First-principles data

HSE06 predicts that K₄SnO₄ (P-1) has a calculated smallest valence-to-conduction band separation at the same k-point of 4.13 eV.

r2SCAN predicts that Li₂MgH₄ (Cmmm) has a calculated smallest valence-to-conduction band separation at the same k-point of 4.59 eV.

HSE06 gives Sc₂Te₃ (Fddd) a calculated smallest valence-to-conduction band separation at the same k-point of 0.60 eV and a calculated band-gap energy (incl. SOC) of 0.25 eV.

HSE06 gives YInTe2 (R-3m) a calculated smallest valence-to-conduction band separation at the same k-point of 1.29 eV.

HSE06 gives PbTiF₆ (F-43m) a calculated smallest valence-to-conduction band separation at the same k-point of 6.58 eV.

r2SCAN gives LiBa2AuO4 (P4/mmm) a calculated smallest valence-to-conduction band separation at the same k-point of 1.61 eV.

HSE06 gives Tl₂U₂O₇ (C2/m) a calculated smallest valence-to-conduction band separation at the same k-point of 3.14 eV.

PBE gives Sn₃WO₆ (R3) a calculated smallest valence-to-conduction band separation at the same k-point of 1.39 eV.

r2SCAN+rVV10 gives AcSb₂O₄I (Amm2) a calculated smallest valence-to-conduction band separation at the same k-point of 2.56 eV.

r2SCAN gives HfO₂ (Pbcn) a calculated smallest valence-to-conduction band separation at the same k-point of 5.32 eV. In the lab, HfO2 (monoclinic, P21/c) shows a smallest direct gap of 5.61 eV (powder, 300 K, diffuse reflectance).

HSE06 predicts that Sn3SiS2F6 (P31m) has a calculated smallest valence-to-conduction band separation at the same k-point of 2.36 eV.

HSE06 predicts that Cs₃BaSbTe (P-6m2) has a calculated smallest valence-to-conduction band separation at the same k-point of 1.65 eV.

r2SCAN predicts that Sn3(PO4)F3 (R3) has a calculated smallest valence-to-conduction band separation at the same k-point of 4.34 eV. Experimentally, it has an optical gap of 4.31 eV (at room temperature, by diffuse reflectance, on a powder).

HSE06 gives Pb(OH)Cl (C2/m) a calculated smallest valence-to-conduction band separation at the same k-point of 3.82 eV.

r2SCAN gives HoInO3 (P63cm) (remark: 4f levels left out) a calculated smallest valence-to-conduction band separation at the same k-point of 2.75 eV.

HSE06 gives PbGa₂O₄ (Ama2) a calculated smallest valence-to-conduction band separation at the same k-point of 4.81 eV.

r2SCAN+D4 predicts that SiAsBr (P3m1) has a calculated smallest valence-to-conduction band separation at the same k-point of 2.69 eV.

HSE06 gives CaB₂S₄ (I-4) a calculated smallest valence-to-conduction band separation at the same k-point of 4.66 eV.

r2SCAN predicts that Li₂SnF₄ (C2/m) has a calculated smallest valence-to-conduction band separation at the same k-point of 2.58 eV.

HSE06 gives Ba₂PbWO₆ (R-3) a calculated smallest valence-to-conduction band separation at the same k-point of 3.09 eV, a calculated band-gap energy (incl. SOC) of 2.80 eV, a calculated density of 7.85 g/cc and an energy above the convex hull of competing phases of 68 meV/atom.

HSE06 gives SrPtBr₆ (R-3m) a calculated smallest valence-to-conduction band separation at the same k-point of 1.93 eV.

HSE06 gives Cd₂SiO₄ (Fddd) a calculated smallest valence-to-conduction band separation at the same k-point of 3.33 eV, a calculated density of 5.96 g/cc and an energy above the convex hull of competing phases of 8 meV/atom.

HSE06+D3 predicts that ordered GeTe₀.₅Se₀.₅ (R-3m) has a calculated smallest valence-to-conduction band separation at the same k-point of 0.33 eV, a calculated density of 6.31 g/cc and an energy above the convex hull of competing phases of 43 meV/atom.

HSE06 predicts that Li₃Zn₃Sb₂As (Imm2) has a calculated smallest valence-to-conduction band separation at the same k-point of 1.20 eV, a calculated density of 4.92 g/cc and an energy above the convex hull of competing phases of 10 meV/atom.

HSE06 predicts that ordered Na₀.₅Li₀.₅BeF₃ (P4₃2₁2) has a calculated smallest valence-to-conduction band separation at the same k-point of 9.61 eV.

HSE06 predicts that TlBiGe₂Se₆ (P1) has a calculated smallest valence-to-conduction band separation at the same k-point of 2.27 eV.

r2SCAN+rVV10 gives ordered KIn₀.₅Al₀.₅Te₂ (I-42m) a calculated smallest valence-to-conduction band separation at the same k-point of 1.77 eV.

HSE06 predicts that monoclinic Ga₂Se₃ has a calculated smallest valence-to-conduction band separation at the same k-point of 1.94 eV and a calculated density of 4.87 g/cc. Measurements on Ga2Se3 (Cc) find a band gap of 1.98 eV (β, 300 K, electrical).

HSE06 predicts that Na₄WO₅ (P-1) has a calculated smallest valence-to-conduction band separation at the same k-point of 5.14 eV, a calculated band-gap energy (incl. SOC) of 5.06 eV, a calculated density of 4.91 g/cc and an energy above the convex hull of competing phases of -119 meV/atom.

HSE06 gives SrV₂O₆ (Pnma) a calculated smallest valence-to-conduction band separation at the same k-point of 4.31 eV.

HSE06 predicts that hexagonal LiI has a calculated smallest valence-to-conduction band separation at the same k-point of 5.47 eV. Experimentally, LiI (P63mc) has an optical gap of 6.12 eV (film, exciton spectrum).

HSE06 gives rhombohedral BS a calculated smallest valence-to-conduction band separation at the same k-point of 4.27 eV.